DFT results

cubic In2Ge2S7 (space group Fd-3m), 6 GPa | DFT-r2SCAN | lattice parameter a 11.92 Å | mass density 4.697 g/cm3 | mean distance to the closest neighbouring atom 2.404 Å | shortest In–X distance (X in the first shell) 2.581 Å | distance from In to its farthest first-shell neighbor 2.885 Å | volume strain ε_V -5.974 %
Y2Sc2InN5 (space group C2) | DFT-PBEsol | harmonic average of the effective mass of holes over crystal directions 0.431 m₀ | 50th-percentile optical transition energy 4.606 eV | total energy with respect to the Imm2-ordered phase -5.816 meV per atom
orthorhombic Ag4Li (space group Immm) | DFT-HSE06 | calculated bandgap energy 0.00 eV
rhombohedral PbZr2B (space group R-3m) | DFT-PBEsol | electronic density of states near the Fermi level (within about 0.2 eV) 0.312 states/eV per atom | average band velocity magnitude at E_F 6.023 10⁵ m/s
tetragonal VPtGeSi (space group P4mm) | DFT-PBEsol | bulk modulus B_0 172 GPa
triclinic C18H10Cl2O2Se2 (space group P-1), 1 GPa | rVV10 | calculated E_g (direct) 1.015 eV
orthorhombic RhFe3Hf4 (space group Pmmm) | SevenNet-l3i5 (machine-learned potential) | E_f -0.50 eV/atom
orthorhombic PdPt2Fe (space group Pmmm) | PET-OMat-S (machine-learned potential) | Voigt–Reuss–Hill shear modulus 92.11 GPa | E_Hill 195.4 GPa | Voigt-Reuss-Hill Poisson ratio ν_VRH 0.061 | polycrystalline P-wave velocity 3.495 km/s | transverse elastic wave velocity in the polycrystal 2.390 km/s | Θ_D (elastic) 320.0 K
triclinic BiIn2Au8 (space group P-1), +1.6% biaxial strain parallel to (100), zero out-of-plane strain | OFR2 | calculated bandgap energy 0.00 eV
rhombohedral Mn4V3Si (space group R-3m), [1-100] axis strained uniaxially by -1% | DFT-PBEsol | magnetic moment per atom 0.11 μB/atom
orthorhombic Al3In2As3Sb2 (space group Imm2), ε_biax = +1% in the (001) plane | DFT-r2SCAN | volume 27.8 Å3/atom
rhombohedral NiTi (space group R-3m) | DFT (LDA) (remark: doubtful: it relaxed to a cell whose proportions differ from the given one's by over 8%) | volume 12.8 Å3/atom [measured: NiTi (P21/m): volume 13.68 Å³/atom (diffraction)]
cubic GaYO3 (space group Pm-3m) | RPA@r2SCAN | E_f -2.78 eV/atom
SnF4 (space group C2/c) | HSE06+D3(BJ) | volume 11.1 Å3/atom [measured: SnF4 (I4/mmm): volume 13.01 Å³/atom (diffraction)]
TiNbRh6In4 (space group Pmmm) | DFT-PBEsol (remark: doubtful: it relaxed to a cell whose proportions differ from the given one's by over 8%) | volume 16.0 Å3/atom
orthorhombic Rh5Fe2Si (space group Pbam) | optB88-vdW | electronic density of states near the Fermi level (within about 0.4 eV) 0.966 states/eV per atom | spin polarization around the Fermi energy -8.48 % | maximum site-projected spin moment 3.087 μB
tetragonal Pt5Co4 (space group I4/mmm) | DFT-r2SCAN | electronic density of states near the Fermi level (within about 0.2 eV) 0.670 states/eV per atom | spin polarization around the Fermi energy -53.00 % | maximum site-projected spin moment 2.140 μB
Ba3CdO4 (space group Cmmm) | DFT-PBEsol | E_f -2.17 eV/atom
tetragonal SnPbTe2 (space group P4/mmm) | DFT-HSE06 | total energy with respect to the Pmm2-ordered phase 2.544 meV per atom
tetragonal RuFe2Cr (space group I4/mmm) | DFT-PBEsol (remark: doubtful) | electronic density of states near the Fermi level (within about 0.2 eV) 1.074 states/eV per atom | average band velocity magnitude at E_F 3.464 10⁵ m/s | spin polarization around the Fermi energy -40.71 % | Voigt–Reuss–Hill shear modulus 151.2 GPa | E_Hill 377.9 GPa | second-order elastic constant C11 390.0 GPa
triclinic C6H6BIO2 (space group P-1), 1 GPa | PET-OMat-S+D3(BJ) (machine-learned potential) | volume 10.7 Å3/atom [measured: C6H6BIO2 (P-1) at ambient pressure: volume 12.37 Å³/atom (193 K, diffraction)]
tetragonal CdB2O4 (space group I4/m), at the lattice parameters of MgB2O4 | PBEsol+D3(BJ) | harmonic average of the effective mass of holes over crystal directions 1.429 m₀
monoclinic Hg6PbSnSe6Te2 (space group Pm) | HSEsol | calculated bandgap energy 0.00 eV
tetragonal IrV5Si2 (space group P-4m2) | DFT-PBEsol | second-order elastic constant C33 498.9 GPa | second-order elastic constant C44 123.5 GPa | Voigt-Reuss-Hill Poisson ratio ν_VRH 0.256 | polycrystalline P-wave velocity 7.100 km/s | transverse elastic wave velocity in the polycrystal 4.064 km/s | Θ_D (elastic) 577.7 K
monoclinic TaBiS4 (space group C2/m) | r2SCAN+D3(BJ) | electronic density of states near the Fermi level (within about 0.2 eV) 0.079 states/eV per atom
LiTaRuSi (space group F-43m) | DFT-r2SCAN | bulk modulus B_0 199 GPa
orthorhombic NiInLi2F8 (space group Cmmm), 9 GPa | LDA+U | magnetic moment per atom 0.25 μB/atom
rhombohedral Ni2AgIO6 (space group R3), ε_biax = +2% in the (0001) plane | DFT-r2SCAN (remark: not the ground state) | magnetic moment per atom 0.40 μB/atom
monoclinic ZrGe2Si3N8 (space group Cc) | DFT-PBEsol | E_f -0.84 eV/atom
monoclinic CaSrBa2Te4 (space group P2/m) | N12 | lowest ω_opt(Γ) (< 0 if imaginary) 43.37 cm-1
rhombohedral Mo2NbC2 (space group R-3m) | DFT-HSE06 | calculated bandgap energy 0.00 eV
hexagonal Zr5HfSe6 (space group P-62m) | r2SCAN+D3(BJ) | electronic density of states near the Fermi level (within about 0.4 eV) 0.396 states/eV per atom